First-principles data

Experiment gives CuInSe2 (I-42d) a Poisson's ratio of 0.35 (polycrystal, 295 K, from pulse-echo speeds of sound), a longitudinal speed of sound of 4.143 km/s (polycrystal, 295 K, ultrasonic pulse-echo) and a Debye temperature of 243.7 K (polycrystal, from elastic constants, pulse-echo overlap sound velocities). Experiment gives CuInSe2 (diamond-like, I-42d) a transverse speed of sound of 2.1 km/s (literature experiment). When copper indium diselenide in P-4m2 is calculated with PET-OMAD-S (machine-learned potential), the elastic constant C44 is 29.11 GPa, the Poisson's ratio (Hill average) is 0.347, the longitudinal speed of sound in a polycrystal is 3.890 km/s, the transverse speed of sound in a polycrystal is 1.882 km/s and the elastic Debye temperature is 218.0 K.
When TiIrRhIn in I-4m2 is calculated with PET-OMAD-S (machine-learned potential), the elastic constant C44 is 101.0 GPa, the Poisson's ratio (Hill average) is 0.322, the longitudinal speed of sound in a polycrystal is 5.029 km/s, the transverse speed of sound in a polycrystal is 2.579 km/s and the elastic Debye temperature is 346.1 K.
When Al4PAs2Sb in P-4m2 is calculated with PET-OMat-S (machine-learned potential), the elastic constant C44 is 46.95 GPa, the Poisson's ratio (Hill average) is 0.262, the Vickers hardness (empirical estimate) is 5.553 GPa, the longitudinal speed of sound in a polycrystal is 5.707 km/s, the transverse speed of sound in a polycrystal is 3.243 km/s and the elastic Debye temperature is 370.2 K.
We ran PET-OMAD-S (machine-learned potential) on Ca2MgTe3 in P-3m1 and found that its elastic constant C44 is 31.87 GPa, its Poisson's ratio (Hill average) is 0.239, its longitudinal speed of sound in a polycrystal is 4.130 km/s, its transverse speed of sound in a polycrystal is 2.418 km/s and its elastic Debye temperature is 259.3 K.
We ran MACE-MPA-0 (machine-learned potential) on MgPt2Al in P4/mmm and found that its elastic constant C44 is 75.58 GPa, its Poisson's ratio (Hill average) is 0.302, its longitudinal speed of sound in a polycrystal is 4.302 km/s, its transverse speed of sound in a polycrystal is 2.290 km/s and its elastic Debye temperature is 307.5 K.
We ran PET-MAD-S 1.6 (machine-learned potential) on SrCu2P4 in I4/mmm and found that its elastic constant C44 is 36.89 GPa, its Poisson's ratio (Hill average) is 0.290, its longitudinal speed of sound in a polycrystal is 5.574 km/s, its transverse speed of sound in a polycrystal is 3.032 km/s and its elastic Debye temperature is 381.5 K.
We ran GGA-PBEsol on InGa3AlSb5 in R3m and found that its elastic constant C44 is 24.37 GPa, its Poisson's ratio (Hill average) is 0.271, its Vickers hardness (empirical estimate) is 4.032 GPa, its longitudinal speed of sound in a polycrystal is 3.993 km/s, its transverse speed of sound in a polycrystal is 2.237 km/s and its elastic Debye temperature is 238.9 K.
We ran PET-OMat-S (machine-learned potential) on TaNi2As2 in P-3m1 and found that its elastic constant C44 is 9.41 GPa and its Poisson's ratio (Hill average) is 0.415.
We ran PET-MAD-S 1.6 (machine-learned potential) on K2LiOCl in P4/mmm and found that its elastic constant C44 is 13.21 GPa, its Poisson's ratio (Hill average) is 0.251, its longitudinal speed of sound in a polycrystal is 5.133 km/s, its transverse speed of sound in a polycrystal is 2.959 km/s and its elastic Debye temperature is 353.8 K.
We ran Stillinger-Weber (force field) on Zn5S3Te2 in I-4m2 and found that its elastic constant C44 is 22.86 GPa, its Poisson's ratio (Hill average) is 0.359, its longitudinal speed of sound in a polycrystal is 5.001 km/s, its transverse speed of sound in a polycrystal is 2.345 km/s and its elastic Debye temperature is 275.3 K.
When TiRh2NiB in P4/mmm is calculated with MACE-MPA-0 (machine-learned potential), the elastic constant C44 is 36.79 GPa, the Poisson's ratio (Hill average) is 0.350, the longitudinal speed of sound in a polycrystal is 6.063 km/s, the transverse speed of sound in a polycrystal is 2.915 km/s and the elastic Debye temperature is 417.7 K.
When HfRuBr6 in P-31m is calculated with vdW-DF, the elastic constant C44 is 4.27 GPa, the highest zone-centre vibration of the computed cell is 227.0 cm⁻¹ and the Poisson's ratio (Hill average) is 0.259.
We ran MACE-MPA-0 (machine-learned potential) on ScAl2Ga2N5 in R3m and found that its elastic constant C44 is 11.95 GPa, its Poisson's ratio (Hill average) is 0.371, its longitudinal speed of sound in a polycrystal is 7.031 km/s, its transverse speed of sound in a polycrystal is 3.181 km/s and its elastic Debye temperature is 468.3 K.
When Ca2PI in R3m is calculated with PET-OMAD-S (machine-learned potential), the elastic constant C44 is 5.72 GPa, the Poisson's ratio (Hill average) is 0.322, the longitudinal speed of sound in a polycrystal is 3.863 km/s, the transverse speed of sound in a polycrystal is 1.980 km/s and the elastic Debye temperature is 215.0 K.
We ran MACE-MPA-0 (machine-learned potential) on MgAlIn2 in I-4m2 and found that its elastic constant C44 is 7.65 GPa, its Poisson's ratio (Hill average) is 0.401, its longitudinal speed of sound in a polycrystal is 3.330 km/s, its transverse speed of sound in a polycrystal is 1.353 km/s and its elastic Debye temperature is 160.6 K.
When PbGeTeO6 in P312 is calculated with SevenNet-0 (machine-learned potential), the elastic constant C44 is 32.37 GPa, the Poisson's ratio (Hill average) is 0.312, the longitudinal speed of sound in a polycrystal is 4.795 km/s, the transverse speed of sound in a polycrystal is 2.505 km/s and the elastic Debye temperature is 344.0 K.
When BeMgSn2Sb4 in I-42m is calculated with rVV10, the elastic constant C44 is 27.21 GPa, the Poisson's ratio (Hill average) is 0.287, the longitudinal speed of sound in a polycrystal is 3.746 km/s, the transverse speed of sound in a polycrystal is 2.046 km/s and the elastic Debye temperature is 213.2 K.
As measured, Al0.5Ga0.5Sb (alloy, F-43m) has a Knoop hardness of 335 kgf/mm² (polycrystal). We ran PET-OMAD-S (machine-learned potential) on GaAlSb2 in R3m and found that its elastic constant C44 is 20.51 GPa, its Poisson's ratio (Hill average) is 0.269, its Vickers hardness (empirical estimate) is 3.848 GPa, its longitudinal speed of sound in a polycrystal is 4.079 km/s, its transverse speed of sound in a polycrystal is 2.295 km/s and its elastic Debye temperature is 246.9 K.
When InBN2 in P-4m2 is calculated with PET-MAD-S 1.6 (machine-learned potential), the elastic constant C44 is 89.27 GPa, the Poisson's ratio (Hill average) is 0.302, the longitudinal speed of sound in a polycrystal is 7.441 km/s, the transverse speed of sound in a polycrystal is 3.960 km/s and the elastic Debye temperature is 612.6 K.
We ran MACE-MPA-0 (machine-learned potential) on Mg3SSe2 in P3m1 and found that its elastic constant C44 is 17.10 GPa, its Poisson's ratio (Hill average) is 0.340, its longitudinal speed of sound in a polycrystal is 5.062 km/s, its transverse speed of sound in a polycrystal is 2.491 km/s and its elastic Debye temperature is 281.7 K.
We ran PET-OMAD-S (machine-learned potential) on AgCu in P4/mmm and found that its elastic constant C44 is 68.70 GPa, its Poisson's ratio (Hill average) is 0.357, its longitudinal speed of sound in a polycrystal is 4.283 km/s, its transverse speed of sound in a polycrystal is 2.019 km/s and its elastic Debye temperature is 280.5 K.
When CaAgF4 in I4/mcm is calculated with PET-MAD-S 1.6 (machine-learned potential), the elastic constant C44 is 30.87 GPa, the Poisson's ratio (Hill average) is 0.328, the longitudinal speed of sound in a polycrystal is 5.162 km/s, the transverse speed of sound in a polycrystal is 2.613 km/s and the elastic Debye temperature is 364.1 K.
We ran GGA-PBEsol on LiTaRuPb in F-43m and found that its elastic constant C44 is 78.45 GPa, its Poisson's ratio (Hill average) is 0.329, its longitudinal speed of sound in a polycrystal is 4.357 km/s, its transverse speed of sound in a polycrystal is 2.197 km/s and its elastic Debye temperature is 291.5 K.
We ran PET-MAD-S 1.6 (machine-learned potential) on Hf3ZnAl2 in P4/mmm and found that its elastic constant C44 is 97.25 GPa, its Poisson's ratio (Hill average) is 0.275, its longitudinal speed of sound in a polycrystal is 4.370 km/s, its transverse speed of sound in a polycrystal is 2.436 km/s and its elastic Debye temperature is 307.4 K.